Simulation summary

[r²SCAN] Al2AsSb [P3m1]: directionally averaged hole effective mass (harmonic mean) = 0.262 m0
[GGA-PBE] PtSn3S8 [R-3m]: electron effective mass = 0.53 m0
[GGA-PBE] ordered Co2Ge0.5Si0.5 [R-3m]: DOS near EF (about ±0.2 eV) = 1.383 states/eV per atom, spin polarisation near the Fermi level = -44.80 %, highest spin moment of any atom = 0.467 Bohr magnetons
[PBE+D3(BJ)] VBr2 [P-3m1] (remark: not the ground state): crystallographic density Dx = 4.693 g/cm3, mean nearest-neighbour (NN) spacing = 2.621 Å, lattice parameter a = 3.782 Å, lattice constant c = 6.019 Å, average Br-site bond length (3 nearest neighbors) = 2.621 Å; vs measured: density = 4.58 g/cm³ (298 K), a = 3.77 Å
[r²SCAN] V2NaF7 [Cmmm]: highest spin moment of any atom = 1.860 Bohr magnetons
[DFT-LDA] Cu3AsSe4 [I-42m]: cell volume per atom = 20.4 A^3/atom
[GGA-PBEsol] Sb2Te3, two-dimensional crystal: IP = 4.95 eV
[revPBE] AlAg [R-3m]: DOS near EF (about ±0.2 eV) = 0.326 states/eV per atom